Computed values

| compound | symmetry | case | expt. | theory | remark | result |
|---|---|---|---|---|---|---|
| monoclinic Si<sub>2</sub>C<sub>3</sub> | C2/m | uniaxial strain ε = +2% along [100] | - | r²SCAN | - | calculated band gap 1.37 eV |
| hexagonal MgPtGa | P-62m | - | - | SCAN+rVV10 | - | calculated band gap 0.00 eV |
| rhombohedral Ba<sub>2</sub>SrIn<sub>3</sub>Sn<sub>3</sub>H<sub>3</sub> | R3 | - | - | MS1 | - | V/N 26.2 A^3/atom |
| InGa2TeSe2 | - | sheet, +1% uniaxial strain in its plane, at right angles to a shortest lattice vector | - | HSE06@PBE | doubtful | electron affinity 3.79 eV |
| monoclinic K<sub>6</sub>Fe<sub>2</sub>O<sub>5</sub> | Cm | uniaxial strain ε = +1.6% along [001] | - | mTASK | doubtful: the result may owe much to the strain of another method's geometry | maximum atom-resolved spin moment 3.620 Bohr magnetons |
| orthorhombic Mn<sub>3</sub>Pd<sub>2</sub>Ni | Imma | - | - | GGA-PBEsol | - | magnetic moment per atom 2.18 μB per atom |
| tetragonal Al<sub>4</sub>CN<sub>2</sub>O | I-42m | - | - | GGA-PBEsol | - | heat of formation -1.38 eV/atom |
| Bi2SbS2 | C2/m | - | - | HSE | - | calculated band gap 0.70 eV |
| TaTiW2 | Pm-3m | - | - | optB86b-vdW | doubtful: it includes the strain energy of another functional's geometry | configurational energy (Fm-3m ordering taken as zero) 10.97 meV per atom |
| hexagonal ScAuIn | P-62m | - | - | SevenNet-0 (machine-learned potential) | - | heat of formation -0.66 eV/atom |
| C8H18N2Se4 | C2/m | - | - | HSE06+D3(BJ) | - | calculated band gap 2.24 eV |
| tetragonal Cs<sub>2</sub>CuBrCl<sub>6</sub> | I4/mmm | - | - | PET-OMAD-S (machine-learned potential) | - | elastic modulus C<sub>44</sub> 3.60 GPa; VRH Poisson's ratio 0.306; aggregate compressional wave velocity V<sub>P</sub> 2.583 km/s; transverse sound velocity v<sub>t</sub> of the polycrystalline aggregate 1.366 km/s; θ<sub>D</sub>^el 147.3 K |
| monoclinic C<sub>2</sub>H<sub>2</sub>N<sub>6</sub>O<sub>4</sub> | P2<sub>1</sub>/c | at 2 GPa | C2H2N6O4 (P21/c) at ambient pressure: volume = 11.47 Å³/atom (293 K, diffraction) | HSE06+D3(BJ) | - | V/N 10.1 A^3/atom |
| monoclinic Sc<sub>4</sub>ZrS | C2/c | at 1 GPa | - | r²SCAN | - | near-Fermi-level density of states (DOS, window half-width ≈ 0.4 eV) 0.947 states/eV per atom |
| wurtzite InSb | - | strained +1.12% in shear between [11-20] and [0001] | - | HSE | doubtful: the k-mesh, or the interpolation on it, may be too coarse | strain-induced change in total energy 0.329 meV per atom; shear stress τ 0.265 GPa |
| CdAl4SbAs3Se | Pm | +2.25% biaxial strain in the (100) plane | - | HSE | - | calculated band gap 1.45 eV |
| rhombohedral MgMn<sub>2</sub>SiO<sub>6</sub> | R3 | - | - | MACE-MPA-0 (machine-learned potential) | not the ground state; without LO-TO splitting | highest phonon wavenumber at q = 0 (without LO–TO splitting) 634 cm⁻¹ |
| C15 HfW2 | Fd-3m | - | density = 17.03 g/cm³ (Cu2Mg type), a = 7.556 Å (MgCu2 type) | r²SCAN | - | density 16.61 g/cm³; average nearest-neighbor distance 2.837 Å; unit cell dimension a 7.587 Å; mean distance between the hafnium site and the 16 closest atoms 3.180 Å |
| tetragonal SrIr<sub>2</sub>Si<sub>2</sub> | I4/mmm | - | - | r²SCAN | - | V/N 17.9 A^3/atom |
| trigonal Mo<sub>2</sub>CrTiN<sub>4</sub> | P-3m1 | - | - | r2SCAN+rVV10 | - | heat of formation -0.89 eV/atom |
| Ba2SrWO6 | C2/m | +1.5% biaxial strain in the (010) plane | - | r²SCAN | - | strain-induced change in total energy 4.001 meV per atom; average in-plane normal stress (+ tensile, − compressive) 2.824 GPa |
| Cu2Al5 | R-3m | -0.8% biaxial strain in the (0001) plane | - | GGA-PBEsol | - | V/N 14.4 A^3/atom |
| monoclinic Y<sub>2</sub>ZnSnO<sub>6</sub> | C2/m | at 5 GPa | - | HSE | - | calculated direct band gap 4.601 eV; median photon energy of the optical transitions 10.44 eV |
| orthorhombic Ni<sub>2</sub>PtAl<sub>3</sub> | Cmmm | - | - | r2SCAN+rVV10 | - | V/N 12.6 A^3/atom |
| tetragonal NpCuPO | P4/nmm | under uniaxial strain of +2.4% in the [001] direction, other dimensions fixed | - | PBEsol+SOC | - | magnetic moment per atom 0.67 μB per atom |
| orthorhombic Pb<sub>3</sub>CdS<sub>4</sub> | Pmn2<sub>1</sub> | - | - | r²SCAN | - | heat of formation -0.65 eV/atom |
| tetragonal Ti<sub>5</sub>W<sub>4</sub>Al | P4/mmm | - | - | GGA-PBEsol | - | calculated band gap 0.00 eV |
| MnRh5Cu2 | I4/mmm | - | - | r²SCAN | - | near-Fermi-level density of states (DOS, window half-width ≈ 0.2 eV) 1.101 states/eV per atom; spin polarization near E<sub>F</sub> 39.67 %; maximum atom-resolved spin moment 3.706 Bohr magnetons |
| hexagonal WSSe | P-6m2 | P-6m2 ordered phase, 0% dissimilar pairs | - | PET-OMAD-S+D3(BJ) (machine-learned potential) | - | configurational energy (P3m1 ordering taken as zero) 3.721 meV per atom |
| monoclinic Mg<sub>2</sub>Hg<sub>4</sub>Se<sub>4</sub>TeS | Cm | - | - | GGA-PBEsol | - | density 6.482 g/cm³; average nearest-neighbor distance 2.576 Å; unit cell dimension a 7.446 Å; lattice constant b 12.92 Å; c-axis length 7.449 Å; β (conventional cell) 108.5 deg |
| Pb3Sn2SSe4 | R3m | -3% biaxial strain in the (0001) plane | - | r²SCAN | - | strain-induced change in total energy 12.98 meV per atom; average in-plane normal stress (+ tensile, − compressive) -2.482 GPa |
| hexagonal Ta<sub>3</sub>Hf<sub>3</sub>GeSi<sub>2</sub> | P-62m | - | - | r²SCAN | - | density 12.61 g/cm³; average nearest-neighbor distance 2.682 Å; unit cell dimension a 7.126 Å; c-axis length 3.616 Å; mean distance between the tantalum site and the 11 closest atoms 2.971 Å |